Simulation summary

## Mn₃IrN [#221]
PBEsol results
remark: doubtful
V/N: 10.3 Å3/atom
experiment: volume = 11.98 Å³/atom (diffraction)

## ZnCd₂S₃ [#119], (001) biaxial strain, ε = -3%
AM05 results
V/N: 22.8 Å3/atom